First-principles data

DFT-r2SCAN predicts that Ni2CuMg5O8 [P4/mmm] (remark: doubtful) has a unit-cell edge length a of 4.198 Å, a unit-cell parameter c of 8.373 Å, a calculated density of 4.844 g/cm3 and an average distance from each atom to its closest neighbor of 2.081 Å.
DFT-r2SCAN gives CuAlF4 [P-43m] (at 4 GPa) a unit-cell edge length a of 4.254 Å, a calculated density of 3.591 g/cm3 and an average distance from each atom to its closest neighbor of 1.729 Å.
DFT-r2SCAN predicts that CuCa2Ge2 [C2/m] (+1% uniaxial strain along [100]) has a unit-cell edge length a of 10.68 Å, a b-axis lattice constant of 4.343 Å, a unit-cell parameter c of 10.56 Å, a calculated density of 4.487 g/cm3, an average distance from each atom to its closest neighbor of 2.731 Å and a shortest Ge–neighbor distance in the first coordination shell of 2.502 Å.
DFT-r2SCAN gives Sn2Co [I4/mcm] a unit-cell edge length a of 6.314 Å, a unit-cell parameter c of 5.432 Å, a calculated density of 9.089 g/cm3, an average distance from each atom to its closest neighbor of 2.716 Å, a shortest Co–neighbor distance in the first coordination shell of 2.716 Å and a first-shell Co bond distance (max.) of 2.716 Å. As measured, it has a = 6.36, c = 5.45 Å (CuAl2 type, X-ray diffraction).
DFT-HSE06 predicts that Cd6S2Se3Te [Cm] (-1.6% biaxial strain in the (001) plane) has a unit-cell edge length a of 15.76 Å, a b-axis lattice constant of 4.266 Å, a unit-cell parameter c of 10.49 Å, a calculated density of 5.380 g/cm3, an average distance from each atom to its closest neighbor of 2.602 Å and a shortest Se–neighbor distance in the first coordination shell of 2.624 Å.
r2SCAN+D3(BJ) gives In2SeS [Cm] a unit-cell edge length a of 11.61 Å, a b-axis lattice constant of 4.024 Å, a calculated density of 5.566 g/cm3, an average distance from each atom to its closest neighbor of 2.591 Å and a ∠(a, c) of the conventional cell of 110.4 °.
DFT-r2SCAN predicts that AlGa6N2As5 [Cm] has a unit-cell edge length a of 12.42 Å, a b-axis lattice constant of 3.802 Å, a unit-cell parameter c of 11.25 Å, a calculated density of 5.321 g/cm3, an average distance from each atom to its closest neighbor of 2.220 Å and a ∠(a, c) of the conventional cell of 94.94 °.
DFT-r2SCAN gives Ba5Hf4O13 [I4/mmm] (-1% uniaxial strain along [001]) a unit-cell edge length a of 4.171 Å, a unit-cell parameter c of 38.05 Å, a calculated density of 8.071 g/cm3, an average distance from each atom to its closest neighbor of 2.238 Å, a shortest Hf–neighbor distance in the first coordination shell of 2.057 Å and a first-shell Hf bond distance (max.) of 2.089 Å.
DFT-r2SCAN predicts that BaV3O8 [P21/m] has a unit-cell edge length a of 7.428 Å, a b-axis lattice constant of 5.538 Å, a unit-cell parameter c of 8.217 Å, a calculated density of 4.299 g/cm3, an average distance from each atom to its closest neighbor of 1.765 Å and a ∠(a, c) of the conventional cell of 107.2 °. Measurements on it find a = 7.432, b = 5.549, c = 8.2 Å (monoclinic, powder XRD, on the paper's own axes).
DFT-PBEsol gives Nb2InC MAX phase [P63/mmc] a unit-cell edge length a of 3.158 Å, a unit-cell parameter c of 14.33 Å, a calculated density of 8.389 g/cm3 and an average distance from each atom to its closest neighbor of 2.383 Å. When it is measured, a = 3.17 Å (MAX phase) and the density is 8.3 g/cm³ (theoretical density from lattice parameters).
DFT-r2SCAN predicts that Pd2TiZrSi2 [P-4m2] (P-4m2 order with 67% unlike pairs) has a unit-cell edge length a of 4.089 Å, a unit-cell parameter c of 6.548 Å, a calculated density of 6.189 g/cm3 and an average distance from each atom to its closest neighbor of 2.601 Å.
DFT-PBEsol gives NpF3 [P63/m] a unit-cell edge length a of 6.135 Å, a unit-cell parameter c of 3.804 Å, a calculated density of 7.877 g/cm3 and an average distance from each atom to its closest neighbor of 2.385 Å. When NpF3 (P-3c1) is measured, the density is 9.12 g/cm³ (298 K).
DFT-r2SCAN predicts that Ag5ZrMg4 [P4/mmm] (+0.5% biaxial strain in the (110) plane) has a unit-cell edge length a of 3.176 Å, a unit-cell parameter c of 18.26 Å, a calculated density of 6.563 g/cm3, an average distance from each atom to its closest neighbor of 2.869 Å, a shortest Ag–neighbor distance in the first coordination shell of 2.852 Å and a first-shell Ag bond distance (max.) of 3.562 Å.
DFT-r2SCAN gives AlGa7As2Sb6 [Pm] a unit-cell edge length a of 8.533 Å, a b-axis lattice constant of 4.268 Å, a unit-cell parameter c of 12.03 Å, a calculated density of 5.289 g/cm3, an average distance from each atom to its closest neighbor of 2.568 Å and a ∠(a, c) of the conventional cell of 90.03 °.
DFT-r2SCAN gives Ni2TaMg [P4/mmm] a unit-cell edge length a of 3.083 Å, a unit-cell parameter c of 6.230 Å, a calculated density of 9.048 g/cm3 and an average distance from each atom to its closest neighbor of 2.617 Å.
DFT-r2SCAN predicts that Ir10NbZr [C2/m] has a unit-cell edge length a of 7.804 Å, a b-axis lattice constant of 7.798 Å, a unit-cell parameter c of 6.185 Å, a calculated density of 19.59 g/cm3, an average distance from each atom to its closest neighbor of 2.717 Å and a ∠(a, c) of the conventional cell of 108.4 °.
DFT-PBEsol predicts that Rh3Co2Ru3 [Pmm2] (at 7.5 GPa) has a unit-cell edge length a of 2.637 Å, a b-axis lattice constant of 4.149 Å, a unit-cell parameter c of 9.059 Å, a calculated density of 12.22 g/cm3, an average distance from each atom to its closest neighbor of 2.558 Å and a shortest Ru–neighbor distance in the first coordination shell of 2.536 Å.
DFT-r2SCAN predicts that MnSbS2Br [C2/m] (-3% biaxial strain in the (001) plane) has a unit-cell edge length a of 12.34 Å, a b-axis lattice constant of 3.731 Å, a unit-cell parameter c of 9.883 Å, a calculated density of 4.683 g/cm3, an average distance from each atom to its closest neighbor of 2.551 Å and a shortest Sb–neighbor distance in the first coordination shell of 2.495 Å. In experiments on MnSbS2Br (C2/m), a = 12.669, b = 3.851, c = 9.585 Å (diffraction, on the paper's own axes).
DFT-r2SCAN predicts that Pb7SnIr2 [Cm] (+1.5% biaxial strain in the (001) plane) has a unit-cell edge length a of 9.549 Å, a b-axis lattice constant of 9.500 Å, a unit-cell parameter c of 5.925 Å, a calculated density of 12.07 g/cm3, an average distance from each atom to its closest neighbor of 2.853 Å and a shortest Sn–neighbor distance in the first coordination shell of 2.726 Å.
HSE06+D3 predicts that AsS2 [C2/m] (+2% uniaxial strain along [010]) has a unit-cell edge length a of 12.31 Å, a b-axis lattice constant of 3.747 Å, a unit-cell parameter c of 6.786 Å, a calculated density of 3.243 g/cm3, an average distance from each atom to its closest neighbor of 2.159 Å and a shortest S–neighbor distance in the first coordination shell of 2.050 Å.
DFT-HSE06 predicts that Sr2CuO2I [R-3m] (-2.4% biaxial strain in the (0001) plane) has a unit-cell edge length a of 3.988 Å, a unit-cell parameter c of 30.47 Å, a calculated density of 4.720 g/cm3, an average distance from each atom to its closest neighbor of 2.283 Å, a shortest Sr–neighbor distance in the first coordination shell of 2.404 Å and a first-shell Sr bond distance (max.) of 2.404 Å.
r2SCAN+D3(BJ) gives P8S9 [R-3m] a unit-cell edge length a of 3.406 Å, a unit-cell parameter c of 92.35 Å, a calculated density of 2.879 g/cm3 and an average distance from each atom to its closest neighbor of 2.380 Å.
DFT-r2SCAN gives Pd2Si [P6_3/mmc] a unit-cell edge length a of 4.164 Å, a unit-cell parameter c of 5.654 Å, a calculated density of 9.424 g/cm3 and an average distance from each atom to its closest neighbor of 2.532 Å. Measurements on Pd2Si (Fe2P type, P-62m) find a density of 9.589 g/cm³ (X-ray density).
DFT-HSE06 predicts that RbCuMnTe2 [I-4m2] has a unit-cell edge length a of 4.412 Å, a unit-cell parameter c of 15.43 Å, a calculated density of 5.077 g/cm3, an average distance from each atom to its closest neighbor of 2.961 Å, a shortest Mn–neighbor distance in the first coordination shell of 2.744 Å and a first-shell Mn bond distance (max.) of 3.120 Å.